DFT results

HfOCl (space group Pmmn); r2SCAN+rVV10; volume per atom: 18.1 Å³/atom
Mo3Ni6Cu (space group Pmmm); DFT-PBE; density: 9.46 g/cm3; ΔE vs. competing phases: 45 meV atom⁻¹; cohesive energy (E_coh): 5.14 eV atom⁻¹; density of states at the Fermi level: 0.90 per eV per atom
Pr5Th3S6 (space group R-3m); r2SCAN+rVV10 (remark: 4f moments left out); largest site-resolved magnetic moment: 0.10 μ_B; saturation magnetic polarisation Js: 0.07 T; modulus of the electron spin polarization P(EF): 8 %
InPaF6 (space group R-3); DFT-r2SCAN; net magnetic moment μ: 0.00 Bohr magnetons per atom
ZnMnCrO4 (space group P4_3); DFT-r2SCAN; density: 5.37 g/cm3; cohesive energy (E_coh): 4.90 eV atom⁻¹; vs measured: ZnMnCrO4 (I41/amd): density = 5180 kg/m³
trevorite (NiFe2O4); r2SCAN+U; E_form: -1.47 eV atom⁻¹; vs measured: formation enthalpy = -1081.1 kJ/mol
SnF4 (space group I41md); DFT-r2SCAN; calculated bandgap: 3.99 eV
RhSi2 (space group Fm-3m); DFT-r2SCAN; E_form: -0.50 eV atom⁻¹
PON (space group R32); DFT-HSE06; calculated bandgap: 6.86 eV
Ca2Ni3Mn2O12 (space group C2/m); r2SCAN+U; volume per atom: 11.4 Å³/atom
Hg3GeO2F6 (space group P-3m1); r2SCAN+rVV10; E_form: -1.76 eV atom⁻¹
Nd2CrN3S (space group P4/nmm); DFT-r2SCAN; E_form: -1.41 eV atom⁻¹
V4SeS8I4 (space group P4/nmm), double counting: following, kelvin: 600; PBEsol+DMFT at 600 K; magnetic-ion contribution to the states at the poorer edge of the DMFT gap (0 if there is no gap or a wide band sets it): 0.0 %
1T-Lu2CCl2; DFT-HSE06; calculated bandgap: 1.65 eV
ScSnSeSCl (space group Pnma), non-spin-polarized; DFT-PBE; volume per atom: 27.4 Å³/atom
TaAlB4 (space group P6/mmm); DFT-r2SCAN; E_form: -0.38 eV atom⁻¹
Mn3Ge2O8 (space group C2); r2SCAN+U; net magnetic moment μ: 0.00 Bohr magnetons per atom
CaFeSiO5 (space group C2/c); DFT-r2SCAN; ΔE vs. competing phases: 21 meV atom⁻¹
RbMg3Co2In6 (space group P6/mmm); DFT-r2SCAN; calculated bandgap: 0.00 eV
KPbIF2 (space group I4mm); HSE06+D3; volume per atom: 23.7 Å³/atom
YNi3B (space group Pm-3m); DFT-r2SCAN; modulus of rigidity: 23.4 GPa; elastic modulus (E): 67 GPa
Li2SmErTe4 (space group R-3m); optB86b-vdW (remark: 4f moments left out); net magnetic moment μ: 0.00 Bohr magnetons per atom
KNO3 (space group R3m); r2SCANh; calculated bandgap: 4.73 eV
Cs2AgAsBr6 (space group P4mm); r2SCAN+rVV10; volume per atom: 32.6 Å³/atom
BaAl2SiTe6 (space group P1); DFT-r2SCAN; E_form: -0.75 eV atom⁻¹
YCo3OsB4 (space group Pc); DFT-r2SCAN; volume per atom: 10.8 Å³/atom
KHS (space group R3m); DFT-PBE; net magnetic moment μ: 0.00 Bohr magnetons per atom
KFeHfTe4 (space group Cm); DFT-r2SCAN; density: 5.46 g/cm3; ΔE vs. competing phases: 74 meV atom⁻¹; cohesive energy (E_coh): 3.71 eV atom⁻¹
KPaF6 (space group P-31c); DFT-r2SCAN; net magnetic moment μ: 0.00 Bohr magnetons per atom
NaMnO2 (space group Cmc2_1); r2SCAN+U+rVV10; volume per atom: 10.8 Å³/atom; vs measured: NaMnO2 (C2/m): volume = 10.70 Å³/atom (diffraction)
VFeNi2 (space group P4/mmm), double counting: fixed, kelvin: 600; PBEsol+DMFT at 600 K with a fixed double counting; magnetic-ion contribution to the states at the poorer edge of the DMFT gap (0 if there is no gap or a wide band sets it): 0.0 %
SrZnO2 (space group Pnma); r2SCANh; net magnetic moment μ: 0.00 Bohr magnetons per atom